PW91 predicts that a free-standing 2D crystal of Sn$_2$Ge$_2$Se$_3$S$_5$ has a hole effective mass (harmonic mean over directions) of 0.366 m_0.

vdW-DF-cx gives a free-standing 2D crystal of monoclinic Hf$_2$Zr$_3$S$_{10}$ (C2/m, #12) (layer number N = 1) (remark: doubtful: differences from other cells or methods may come from unequal k-meshes, smearings or other settings) a hole effective mass (harmonic mean over directions) of 0.249 m_0.

LDA gives a free-standing 2D crystal of monoclinic ScBiSb$_2$Te$_6$ (Pm, #6) (layer number N = 1) a hole effective mass (harmonic mean over directions) of 0.884 m_0.

PBE+D3(BJ) gives hexagonal WS$_2$ (P6$_3$/mmc, #194) a hole effective mass (harmonic mean over directions) of 0.630 m_0. Experiment gives WS2 (single layer, P63/mmc) a hole mass of 0.39 m_e (monolayer, film, 300 K, parabolic fit of ARPES bands).

PBE predicts that tetragonal Pb$_2$CaWO$_6$ (I4/m, #87) has a hole effective mass (harmonic mean over directions) of 0.836 m_0.

PBE+D3(BJ) gives monoclinic InGaSe$_2$ (Pm, #6) a hole effective mass (harmonic mean over directions) of 0.153 m_0.

LDA gives Cd6SeTe5 (Cm) a hole effective mass (harmonic mean over directions) of 0.136 m_0.

LDA predicts that Zn4S3Se (Pmm2) has a hole effective mass (harmonic mean over directions) of 0.310 m_0.